DFT results

Formula & Symmetry & Case & measured & Method & Remark & Mean atomic volume [Å³ per atom] \\
\hline
ScPt6Ag & P4/mmm & - & - & r2SCAN+SOC & - & 15.7 \\
GaYN2 & P-3m1 & - & - & SCAN+rVV10 & - & 14.3 \\
Pb5SnSTeSe4 & Cm & - & - & PBEsol & - & 28.3 \\
CoFe & Cmme & - & CoFe (Pm-3m): volume = 11.66 Å³/atom (diffraction) & MEAM (force field) & - & 11.4 \\
InLiO & Pmmm & at 2.5 gigapascals & - & SevenNet-l3i5 (machine-learned potential) & - & 13.1 \\
MgMnO3 & Cmcm & - & - & LDA+U & not the ground state & 13.2 \\
Y2MnS4 & Cmc2_1 & non-spin-polarized & - & PBEsol & - & 18.1 \\
Hf3NbO8 & Cmmm & - & - & PBEsol & - & 10.6 \\
BaPtSi & P2_13 & - & - & PET-MAD-S 1.6 (machine-learned potential) & - & 24.9 \\
In2ZrCl6 & P-3m1 & - & - & rev-vdW-DF2 & - & 27.4 \\
Ti4AsSb2Bi & P2/m & - & - & MACE-MPA-0 (machine-learned potential) & - & 20.9 \\
SnCd3STe3 & P3m1 & - & - & MS0 & - & 33.7 \\
paraelectric LiTaO3 & - & - & LiTaO3 (R3c): volume = 10.57 Å³/atom (293 K, diffraction) & PBEsol & - & 10.6 \\
YAgGa & C2/m & - & - & HSE06 & - & 21.3 \\
PdPtNi2Si4 & P1 & P1 ordering, 33% unlike pairs & - & PBEsol & - & 13.3 \\
SrCuMnGe2 & F222 & I-4m2 ordering & - & PBEsol & - & 18.4 \\
In5NAs2Sb2 & R3m & - & - & MACE-MPA-0 (machine-learned potential) & - & 29.2 \\
ScPtCoCu & Pmmm & - & - & PET-OMat-S (machine-learned potential) & - & 14.2 \\
Pd5Li & Cmmm & - & - & PET-OMat-S (machine-learned potential) & - & 14.8 \\
TaNb11 & Immm & (010) biaxial strain, ε = -1% & - & r2SCAN & - & 17.9 \\
Sr4Zr3O10 & I4/mmm & +3% [100] uniaxial strain & - & SevenNet-l3i5+D3(BJ) (machine-learned potential) & - & 15.3 \\
CrMn2I6 & C2/m & - & - & BEEF-vdW & - & 37.1 \\
LiGeBiSe3 & Pm & - & - & HSE06 & - & 24.3 \\
Cr3Fe5 & Cmmm & - & - & MEAM (force field) & - & 11.9 \\